r²SCAN+rVV10 predicts that Li substituting for Mo in 2H-MoS2 (P63/mmc) (1 in 8) has a unit-cell parameter a of 3.204 Å, a unit-cell parameter c of 12.28 Å, an average distance from the dopant site to its 6 nearest neighbors of 2.457 Å and a relative variation of the volume per atom of 0.678 %. Measurements on TiAl3 (I4/mmm) find a = 3.846, c = 8.607 Å. r²SCAN gives D022 TiAl3 (I4/mmm) a unit-cell parameter a of 3.821 Å and a unit-cell parameter c of 8.578 Å. r²SCAN predicts that gallium substituting for aluminum (GaAl) (6-fold site) in mullite-type Bi2Al4O9 (1 out of 8) has a unit-cell parameter a of 7.761 Å, a b of 8.157 Å, a unit-cell parameter c of 5.733 Å, an average distance from the dopant site to its 6 nearest neighbors of 1.978 Å and a relative variation of the volume per atom of 1.327 %. r²SCAN predicts that hydrogen substituting for nitrogen (HN) (site 1 of 2) in Nb3CN2 (P2_1) (1 out of 8) has a unit-cell parameter a of 3.029 Å, a b of 5.471 Å, a unit-cell parameter c of 7.984 Å, an average distance from the dopant site to its 6 nearest neighbors of 2.260 Å and a relative variation of the volume per atom of 0.106 %. r²SCAN predicts that nitrogen substituting for oxygen (N_O) (site 1 of 4) in Nb2TiVO8 (Imm2) (1 out of 24) has a unit-cell parameter a of 6.658 Å, a b of 6.649 Å, a unit-cell parameter c of 6.055 Å, an average distance from the dopant site to its 3 nearest neighbors of 1.953 Å and a relative variation of the volume per atom of 0.178 %. PBEsol predicts that a (100) film of HfWO4 (about 10 Å thick ({110} on the underlying tetragonal axes)) has a unit-cell parameter a of 3.021 Å, a b of 6.949 Å, a mean nearest-neighbour distance of 1.961 Å and a thickness t measured between outermost atomic centres of 9.502 Å. PBEsol predicts that arsenic substituting for tellurium (AsTe) (5-fold site) in Fr2Te3 (Cc) (1 out of 18) has a unit-cell parameter a of 8.372 Å, a b of 12.47 Å, a unit-cell parameter c of 8.444 Å, an average distance from the dopant site to its 2 nearest neighbors of 2.595 Å and a relative variation of the volume per atom of 0.130 %. r²SCAN predicts that cadmium substituting for silver (CdAg) (site 3 of 3) in AgCu (R-3m) (6.67% Cd substitution) has a unit-cell parameter a of 2.780 Å, a unit-cell parameter c of 65.74 Å, an average distance from the dopant site to its 12 nearest neighbors of 2.875 Å and a relative variation of the volume per atom of 0.633 %. r²SCAN gives Zr substituting for Ti (13-fold site) in Ti9In3O2 (P-3m1) (1 in 18) a unit-cell parameter a of 5.855 Å, a unit-cell parameter c of 7.271 Å, a d_avg (doped site to nearest atom) of 2.273 Å and a relative variation of the volume per atom of 1.319 %. r²SCAN gives WSi5C5N (P1) (middle pair) a unit-cell parameter a of 6.245 Å, a b of 6.245 Å, a unit-cell parameter c of 6.927 Å and a closest separation of the N atom pair of 3.496 Å. r²SCAN+rVV10 gives In substituting for Ta in 1T-TaS2 (P-3m1) (1 in 9) a unit-cell parameter a of 3.431 Å, a unit-cell parameter c of 5.901 Å, an average distance from the dopant site to its 6 nearest neighbors of 2.573 Å and a relative variation of the volume per atom of 3.064 %. r²SCAN gives Ag2Cr2SiS6 (C2/m) (remark: not the ground state) a unit-cell parameter a of 5.998 Å, a b of 10.37 Å, a unit-cell parameter c of 7.177 Å, a volumetric mass density of 4.044 g/cm3, a mean nearest-neighbour distance of 2.332 Å and a lattice parameter β (conventional cell) of 96.50 degrees. r²SCAN predicts that silicon substituting for indium (SiIn) (site 2 of 2) in Y3InO6 (R-3) (1 out of 4) has a unit-cell parameter a of 9.453 Å, a unit-cell parameter c of 10.98 Å, an average distance from the dopant site to its 6 nearest neighbors of 1.860 Å and a relative variation of the volume per atom of -2.160 %. r²SCAN gives sulfur substituting for bromine (SBr) (4-fold site) in CsAg2Br3 (Cmcm) (1 out of 12) a unit-cell parameter a of 10.40 Å, a b of 13.21 Å, a unit-cell parameter c of 5.912 Å, an average distance from the dopant site to its 4 nearest neighbors of 2.499 Å and a relative variation of the volume per atom of -2.773 %. r²SCAN gives V2NAs (P6_3/mmc) a unit-cell parameter a of 3.080 Å and a unit-cell parameter c of 11.32 Å. As measured, MnAl6 (Cmcm) has a = 7.552, b = 6.498, c = 8.87 Å (on the paper's own axes). r²SCAN gives MnAl6 (Cmcm) a unit-cell parameter a of 7.478 Å, a b of 6.399 Å and a unit-cell parameter c of 8.744 Å. r²SCAN gives IrGeSe (P-1) a unit-cell parameter a of 6.148 Å, a b of 6.157 Å and a unit-cell parameter c of 6.259 Å. r²SCAN predicts that phosphorus substituting for sulfur (PS) (next to 1 Cr and 2 In) in a sheet of InCrS3 (1 out of 12) (remark: doubtful: the cells may differ in a second way, such as a distortion that only some of them made, so their differences needn't come from the stated change) has a unit-cell parameter a of 3.647 Å, a b of 6.370 Å, a thickness t measured between outermost atomic centres of 5.939 Å and a relative variation of the area per atom of 0.587 %. r²SCAN gives MoGa3 (P4_2/mnm) a unit-cell parameter a of 6.485 Å and a unit-cell parameter c of 7.371 Å. r²SCAN predicts that molybdenum substituting for ruthenium (MoRu) in RuCuAl (F-43m) (25% Mo substitution) has a unit-cell parameter a of 5.663 Å, an average distance from the dopant site to its 4 nearest neighbors of 2.433 Å and a relative variation of the volume per atom of 1.866 %. r²SCAN gives TaNbFe2B2 (Amm2) a unit-cell parameter a of 3.071 Å, a b of 3.224 Å and a unit-cell parameter c of 13.94 Å. r²SCAN gives antimony substituting for germanium (SbGe) in Co6SiGe2 (P-62m) (1 out of 6) a unit-cell parameter a of 6.620 Å, a unit-cell parameter c of 2.759 Å, an average distance from the dopant site to its 11 nearest neighbors of 2.606 Å and a relative variation of the volume per atom of 2.432 %. r²SCAN predicts that NiAl6 (R-3) has a unit-cell parameter a of 7.293 Å, a unit-cell parameter c of 6.713 Å, a volumetric mass density of 3.553 g/cm3, a mean nearest-neighbour distance of 2.662 Å and a min. internuclear distance of 2.652 Å. r²SCAN gives selenium substituting for antimony (SeSb) (site 3 of 3) in Ga6AlAs4Sb3 (Cm) (1 out of 9) a unit-cell parameter a of 7.193 Å, a b of 4.156 Å, a unit-cell parameter c of 23.83 Å, an average distance from the dopant site to its 4 nearest neighbors of 2.578 Å and a relative variation of the volume per atom of -0.158 %. r²SCAN gives Sr4CaAl9 (R-3m) a unit-cell parameter a of 5.818 Å and a unit-cell parameter c of 35.58 Å. Measurements on WC (P-6m2) find a = 2.9, c = 2.831 Å (simple hexagonal). r²SCAN predicts that hexagonal tungsten carbide (P-6m2) has a unit-cell parameter a of 2.913 Å and a unit-cell parameter c of 2.836 Å. r²SCAN predicts that BaYAs (I4/mmm) has a unit-cell parameter a of 4.667 Å, a unit-cell parameter c of 17.23 Å, a volumetric mass density of 5.330 g/cm3, a mean nearest-neighbour distance of 3.203 Å and an avg. distance from As to its 4 NNs of 3.061 Å. r²SCAN gives iodine substituting for tellurium (ITe) (site 2 of 5) in La4SbTe7 (P-4m2) (1 out of 14) a unit-cell parameter a of 4.558 Å, a unit-cell parameter c of 18.71 Å, an average distance from the dopant site to its 8 nearest neighbors of 3.323 Å and a relative variation of the volume per atom of 0.782 %. HSE06+D3 gives HfSnPtSe6 (Cm) a unit-cell parameter a of 14.35 Å, a b of 3.744 Å, a unit-cell parameter c of 8.611 Å, a volumetric mass density of 7.247 g/cm3, a mean nearest-neighbour distance of 2.572 Å and a lattice parameter β (conventional cell) of 106.8 degrees. r²SCAN predicts that HfMo2N3 (P6_322) has a unit-cell parameter a of 5.055 Å, a unit-cell parameter c of 5.738 Å, a volumetric mass density of 10.79 g/cm3, a mean nearest-neighbour distance of 2.208 Å and a min. internuclear distance of 2.202 Å. r²SCAN+D3(BJ) gives C2BiO3 (C2/m) a unit-cell parameter a of 9.710 Å, a b of 7.911 Å and a unit-cell parameter c of 4.311 Å. r²SCAN gives zinc substituting for aluminum (ZnAl) (next to 4 P) in Ga2AlNP2 (P3m1) (1 out of 6) a unit-cell parameter a of 3.622 Å, a unit-cell parameter c of 18.05 Å, an average distance from the dopant site to its 4 nearest neighbors of 2.294 Å and a relative variation of the volume per atom of -0.631 %.